Simulation summary

## rocksalt chromium monocarbide, (001) in-plane biaxial strain of -2%
DFT (r2SCAN) results
remark: doubtful
degree of spin polarisation around E_F: 63.18 %
maximum spin magnetic moment on a single atom: 2.132 Bohr magnetons
ΔE vs. the undeformed cell: 9.644 meV per atom
average in-plane stress (tensile positive): -9.465 GPa

## AlGa5N3Sb3 (space group #8)
DFT (PBEsol) results
avg. NN distance at the Sb site (4 neighbors): 2.946 Å

## hcp magnesium (space group #194), (0001) in-plane biaxial strain of +2%
EAM (force field) results
average volume per atom: 23.4 Å3/atom
observed: unstrained Mg (P63/mmc): volume = 23.79 Å³/atom (diffraction)

## intermetallic La3Pb4 (space group #71)
r²SCAN+rVV10+SOC results
remark: doubtful: it includes the strain energy of another functional's geometry
ΔE_f: -0.68 eV atom⁻¹
observed: La3Pb4 (phase not stated): formation enthalpy = -448.1 kJ/mol (direct isoperibol calorimetry)

## intermetallic CoIrAl2Cu2 (space group #12)
DFT (PBEsol) results
average volume per atom: 12.4 Å3/atom

## Rb2PbCl4 (space group C2/m)
hybrid DFT (HSE06) results
remark: doubtful: it relaxed to a cell whose proportions differ from the given one's by over 8%
computed energy gap: 4.35 eV

## Na3Mn2BiO6 (sodium manganese bismuth oxide) (space group #5)
hybrid DFT (HSE06) results
mass per unit volume: 5.432 g/cm3
mean nearest-neighbour distance: 2.066 Å
unit-cell edge length a: 5.820 Å
unit cell dimension b: 9.298 Å
unit-cell edge length c: 5.883 Å
β angle of the conventional unit cell: 111.7 °

## intermetallic Ag7Zn3 (space group #12)
PET-OMat-S (machine-learned potential) results
average volume per atom: 16.9 Å3/atom

## CaBi2HfO6 (calcium bismuth hafnium oxide) (space group #146)
DFT (PBEsol) results
remark: doubtful
orientationally averaged effective hole mass (harmonic average): 2.607 m0

## intermetallic Y2AgCd (space group #123), (001) in-plane biaxial strain of +3.6%
BLYP results
remark: doubtful
ΔE vs. the undeformed cell: 14.28 meV per atom

## wurtzite InP (space group P63mc)
DFT (r2SCAN) results
mass per unit volume: 4.707 g/cm3
mean nearest-neighbour distance: 2.554 Å
unit-cell edge length a: 4.167 Å
unit-cell edge length c: 6.841 Å
avg. NN distance at the P site (4 neighbors): 2.556 Å
observed: InP (P63mc): a = 4.142, c = 6.801 Å (nanostructure, X-ray diffraction); InP (cubic -43m, F-43m): density = 4787 kg/m³

## intermetallic CaCu2Al (space group #166)
vdW-DF3-opt2 results
average volume per atom: 18.7 Å3/atom

## Cu4PtAl5 (space group P4/mmm)
PET-OMat-S (machine-learned potential) results
remark: without LO-TO splitting
ω_max(Γ): 356 cm^-1

## MgSn2O3 (space group C2/m), -3% biaxial strain in the (001) plane, other dimensions held
rev-vdW-DF2 results
electron effective mass m*: 0.58 m0

## AgCaAsS4 (space group #5)
SCAN results
remark: doubtful: the cells may differ in a second way, such as a distortion that only some of them made, so their differences needn't come from the stated change
computed energy gap: 1.19 eV

## intermetallic AuSnBi (space group #215), in the AgSnBi lattice
DFT (r2SCAN) results
mean nearest-neighbour distance: 2.922 Å
avg. NN distance at the Au site (8 neighbors): 2.993 Å

## P2Br3I3 (space group P-6), at 3 GPa
DFT (LDA) results
average volume per atom: 26.8 Å3/atom

## HfVS4 (hafnium vanadium sulfide) (space group #12)
rev-vdW-DF2 results
net magnetization: 0.17 μB/atom

## Hf2Ti2Al3 (space group P6/mmm), -1.5% uniaxial strain along [1-100]
SCAN+rVV10 results
density of states within about 0.2 eV of the Fermi energy: 0.479 states/eV per atom
ΔE vs. the undeformed cell: 2.971 meV per atom
longitudinal stress in uniaxial tension (+) or compression (−): -3.688 GPa

## wurtzite ZnS (space group P63mc), -1.5% biaxial strain in the (11-20) plane
Stillinger-Weber (force field) results
average volume per atom: 19.5 Å3/atom
observed: unstrained ZnS (P63mc): volume = 19.81 Å³/atom (diffraction)

## Hf2PtNiGe2 (space group R3m)
hybrid DFT (HSE06) results
remark: doubtful: it includes the strain energy of another functional's geometry
ΔE_f: -0.99 eV atom⁻¹

## Al2CuCoRu2Ti2 (space group #115), P-4m2 configuration, 33% heteroatomic pairs
SOGGA results
remark: doubtful
energy difference ΔE with respect to the P-4m2 arrangement having 100% dissimilar-atom pairs: -36.56 meV per atom

## ScTi2B6 (scandium titanium boride) (space group #191)
DFT (LDA) results
density of states within about 0.4 eV of the Fermi energy: 0.203 states/eV per atom

## intermetallic Ag5Cu3 (space group #107), under uniaxial strain of -3% in the [100] direction, other dimensions fixed
DFT (r2SCAN) results
density of states within about 0.2 eV of the Fermi energy: 0.243 states/eV per atom
ΔE vs. the undeformed cell: 6.972 meV per atom
longitudinal stress in uniaxial tension (+) or compression (−): -5.097 GPa

## intermetallic ScNi3Ga2 (space group #194), ε_[0001] = -2%, uniaxial
hybrid DFT (HSE06) results
density of states within about 0.4 eV of the Fermi energy: 0.333 states/eV per atom
ΔE vs. the undeformed cell: 2.615 meV per atom
longitudinal stress in uniaxial tension (+) or compression (−): -3.447 GPa

## intermetallic Pd3PtCu4 (space group #229)
vdW-DF-cx results
density of states within about 0.4 eV of the Fermi energy: 1.104 states/eV per atom

## Au5In2Sn2 (space group P-3m1), at 2 GPa
DFT (PBEsol) results
remark: doubtful
density of states within about 0.2 eV of the Fermi energy: 0.322 states/eV per atom

## S (sulfur) (space group #14)
vdW-DF-C09 results
computed energy gap: 2.38 eV
observed: S (orthorhombic, Fddd): band gap = 2.6 eV

## In4AlP4As (space group R3m), +1% biaxial strain in the (11-20) plane
DFT (r2SCAN) results
electron effective mass m*: 0.08 m0

## Mn2CuSi (space group F-43m)
hybrid DFT (HSE06) results
remark: doubtful
computed energy gap: 0.00 eV

## intermetallic UV2 (space group #227)
DFT (PBEsol) results
density of states within about 0.2 eV of the Fermi energy: 1.942 states/eV per atom

## intermetallic TaNbRu3Co3 (space group #115)
DFT (PBEsol) results
average volume per atom: 13.0 Å3/atom